Task: estimate the PBE0@PBE result for MgZnO2 (R3m, #160).
Answer: calculated electronic band gap 4.2 eV
In the lab, MgZnO2 (alloy, P63mc) shows a band gap of 4.5 eV (film).

Task: estimate the hybrid DFT (HSE06) result for a sheet of Ge2TeS2Se.
Answer: calculated electronic band gap 0.0 eV

Task: estimate the DFT (PBE) result for Ti4ZnSiC2 (P-6m2).
Answer: calculated electronic band gap 0.0 eV

Q: What does PW91 give for Mg2Hg3Te5 (Imm2, #44)?
A: The calculated electronic band gap is 0.4 eV.

Q: What does DFT (LDA) give for WReS3Te (P3m1) (on the lattice of VReS3Te)?
A: The calculated electronic band gap is 0.0 eV.

Task: estimate the DFT (r2SCAN) result for Ba2NbSnO6 (Fm-3m, #225) (at p = 6 GPa).
Answer: calculated electronic band gap 0.0 eV

Task: estimate the DFT (PBE) result for LiBaAs (P-6m2, #187) ((0001) in-plane biaxial strain of +2.4%).
Answer: calculated electronic band gap 0.5 eV

Task: estimate the PBE+D3(BJ)+U result for ZnSn3O4 (P4mm, #99) (at p = 1.5 GPa).
Answer: calculated electronic band gap 0.4 eV

Q: What does PBE0+D4 give for CdZnSeS (Pmm2) (-1% biaxial strain in the (001) plane)?
A: The calculated electronic band gap is 2.5 eV.
When Cd0.5Zn0.5S0.5Se0.5 (wurtzite, P63mc) is measured, the band gap is 2.45 eV (film, 300 K, optical transmission).

Q: What does PBE0@PBE give for Al3As2Sb (P3m1, #156) (+0.75% strain applied along the [1-100] axis)?
A: The calculated electronic band gap is 1.6 eV.

Q: What does GW (G0W0@PBE) give for RbNbO3 (Amm2) (on the lattice of KNbO3)?
A: The calculated electronic band gap is 3.1 eV.

Q: What does rev-vdW-DF2 give for AlPbTe (R-3m, #166) (using the GaPbTe cell parameters)?
A: The calculated electronic band gap is 0.0 eV.